Computed values

revTPSS run on cubic yttrium oxide (#206) finished: vL = 6.70 km/s, transverse sound velocity vt = 3.54 km/s, T_Debye = 477 K [measured: longitudinal speed of sound = 6.66 km/s (cubic, polycrystal, 298 K, resonance), transverse speed of sound = 3.67 km/s (polycrystal, 99.99% dense, ultrasonic pulse-echo), Debye temperature = 465 K (cubic, single crystal)]
r²SCAN run on zinc-blende ZnTe, at the r2SCAN+D4 geometry finished: optical dielectric constant = 7.83 [measured: electronic permittivity = 7.28 (sphalerite)]
HSE run on phenakite-type lithium molybdate finished: ΔHf = -2.19 eV atom⁻¹ [measured: formation enthalpy = -1521 kJ/mol (hexagonal)]
PBE0 run on NaCl-type potassium iodide finished: T_Debye = 130 K [measured: Debye temperature = 131 K (calorimetric, limit T to 0 K)]
optB86b-vdW run on trigonal lithium hexafluorozirconate (remark: without LO-TO splitting) finished: highest-frequency Γ mode without LO–TO splitting = 568 1/cm
r²SCAN+D3 run on beta-iron selenide (#129) finished: calculated band gap = 0.63 eV
B3LYP run on tetragonal strontium carbide finished: cell parameter a = 4.164 Å, unit cell dimension c = 6.818 Å [measured: a = 4.12, c = 6.72 Å (CaC2 type)]
PBE+U run on chromium(II) orthosilicate (#70) finished: ΔHf = -2.45 eV atom⁻¹
PBE0 run on Cd12Ge17B8O58 (P-4), on the r2SCAN structure finished: calculated band gap = 4.53 eV [measured: Cd12Ge17B8O58 (phase not stated): band gap = 4.27 eV (powder)]
MS2 run on holmium orthovanadate (#141) finished: bulk modulus = 145 GPa [measured: bulk modulus = 143 GPa (powder, high-pressure X-ray diffraction in argon)]
rev-vdW-DF2 run on antimony trifluoride (#40) finished: cell parameter a = 7.183 Å, unit-cell edge length b = 7.404 Å, unit cell dimension c = 4.885 Å [measured: a = 7.26, b = 7.46, c = 4.95 Å (single crystal, single-crystal diffraction, on the paper's own axes)]
revPBE run on titanite-type CaSi₂O₅ finished: effective isotropic shear modulus μ = 77.1 GPa, effective isotropic Young modulus Y = 198 GPa, ν_iso = 0.285, C11 = 223 GPa, C12 = 79.9 GPa, C13 = 79.0 GPa
rev-vdW-DF2 run on dolomite CaMg(CO3)2 (R-3) finished: volume per atom = 10.7 Å³/atom [measured: volume = 10.65 Å³/atom (diffraction)]
PBE0 run on Mn15Si26 (I-42d) finished: calculated Eg (direct) = 0.68 eV [measured: band gap = 0.7 eV (single crystal, thermal gap, extrapolated to 0 K, corrected for MnSi precipitates, resistivity vs temperature)]
BLYP run on Ca2AlNbO6 (P21/c) finished: total (electronic + ionic) dielectric constant = 29.4 [measured: static permittivity = 30 (dielectric resonator)]
GGA-PBE run on YbVO4 (I41/amd) finished: ΔHf = -2.72 eV atom⁻¹